* tetragonal Mn5Ta4V in P4/mmm, +1% biaxial strain in the (001) plane: DFT-r2SCAN lattice constant a 3.042 Å, lattice constant c 14.97 Å, density 12.58 g/cm³, mean distance to the nearest neighbour 2.613 Å, shortest distance from Ta to its first shell of neighbours 2.634 Å, longest distance from Ta to its first shell of neighbours 3.044 Å
* Sc6WO12 in R-3, +1.2% biaxial strain in the (0001) plane: DFT-HSE06 lattice constant a 9.367 Å, lattice constant c 8.664 Å, density 4.884 g/cm³, mean distance to the nearest neighbour 2.007 Å, shortest distance from O to its first shell of neighbours 1.920 Å, longest distance from O to its first shell of neighbours 2.240 Å; vs expt.: unstrained Sc6WO12 (R-3): a = 9.326, c = 8.826 Å (diffraction)
* orthorhombic GeHfSeTe3 in Cmc21, at 6 GPa: r²SCAN+D3(BJ) lattice constant a 3.832 Å, lattice constant b 15.08 Å, lattice constant c 10.30 Å, density 7.955 g/cm³, mean distance to the nearest neighbour 2.631 Å, shortest distance from Hf to its first shell of neighbours 2.725 Å
* ScBi3Sb2Te9 in P3m1: HSE06+D3 lattice constant a 4.296 Å, lattice constant c 30.98 Å, density 6.921 g/cm³, mean distance to the nearest neighbour 3.016 Å
* orthorhombic CuV2 in Fmmm, +1.6% biaxial strain in the (001) plane: DFT-r2SCAN lattice constant a 3.221 Å, lattice constant b 3.902 Å, lattice constant c 12.28 Å, density 7.121 g/cm³, mean distance to the nearest neighbour 2.530 Å, shortest distance from V to its first shell of neighbours 2.530 Å
* IrAgCu2Al4 in P3m1, -1.6% uniaxial strain along [0001]: DFT-r2SCAN lattice constant a 4.210 Å, lattice constant c 7.718 Å, density 7.502 g/cm³, mean distance to the nearest neighbour 2.507 Å, shortest distance from Cu to its first shell of neighbours 2.513 Å, longest distance from Cu to its first shell of neighbours 3.185 Å
* tetragonal BCaNPd in P4/nmm: DFT-r2SCAN lattice constant a 3.760 Å, lattice constant c 7.653 Å, density 5.258 g/cm³, mean distance to the nearest neighbour 1.848 Å; vs expt.: a = 3.774, c = 7.609 Å (tetragonal)
* tetragonal LiNi5P in P4/mmm: DFT-r2SCAN lattice constant a 3.535 Å, lattice constant c 6.195 Å, density 7.106 g/cm³, mean distance to the nearest neighbour 2.290 Å, shortest distance from Ni to its first shell of neighbours 2.206 Å, longest distance from Ni to its first shell of neighbours 2.507 Å
* Rb2MgMnF6 in P4/mmm, +1% biaxial strain in the (001) plane: DFT-HSE06 (remark: not the ground state) lattice constant a 5.951 Å, lattice constant c 4.153 Å, density 4.111 g/cm³, mean distance to the nearest neighbour 2.230 Å, shortest distance from Mn to its first shell of neighbours 2.076 Å, longest distance from Mn to its first shell of neighbours 2.177 Å
* trigonal Hg2SSe3Zn2 in P3m1, +1.6% biaxial strain in the (0001) plane: DFT-HSE06 lattice constant a 4.211 Å, lattice constant c 13.51 Å, density 6.412 g/cm³, mean distance to the nearest neighbour 2.492 Å, shortest distance from S to its first shell of neighbours 2.349 Å, longest distance from S to its first shell of neighbours 2.582 Å
* monoclinic BaCaGeS4 in P21/m: DFT-r2SCAN lattice constant a 6.654 Å, lattice constant b 6.755 Å, lattice constant c 8.395 Å, density 3.495 g/cm³, mean distance to the nearest neighbour 2.418 Å, β of the conventional cell 107.7 °
* trigonal C8MoNb4Si3 in P3m1, +1.6% biaxial strain in the (0001) plane: DFT-r2SCAN lattice constant a 3.274 Å, lattice constant c 22.17 Å, density 5.228 g/cm³, mean distance to the nearest neighbour 1.989 Å, shortest distance from Si to its first shell of neighbours 1.910 Å, longest distance from Si to its first shell of neighbours 1.975 Å
* rhombohedral MgPt4ZnZr2 in R-3m, R-3m order with 100% unlike pairs: DFT-r2SCAN lattice constant a 4.579 Å, lattice constant c 22.38 Å, density 12.91 g/cm³, mean distance to the nearest neighbour 2.784 Å
* orthorhombic Re3TaTi in Fmm2, -1.2% biaxial strain in the (001) plane: DFT-r2SCAN lattice constant a 3.088 Å, lattice constant b 4.466 Å, lattice constant c 22.12 Å, density 17.15 g/cm³, mean distance to the nearest neighbour 2.675 Å, shortest distance from Ta to its first shell of neighbours 2.715 Å
* orthorhombic MgNOSc in Pbcm, at 3 GPa: DFT-HSE06 lattice constant a 7.269 Å, lattice constant b 6.082 Å, lattice constant c 4.368 Å, density 3.414 g/cm³, mean distance to the nearest neighbour 2.038 Å, shortest distance from N to its first shell of neighbours 2.074 Å
* Lu3ScSb4 in Pm-3m, +3% uniaxial strain along [111]: DFT-r2SCAN lattice constant a 6.054 Å, density 7.919 g/cm³, mean distance to the nearest neighbour 3.027 Å, shortest distance from Sc to its first shell of neighbours 3.027 Å, longest distance from Sc to its first shell of neighbours 3.027 Å, mean transverse strain -0.985 %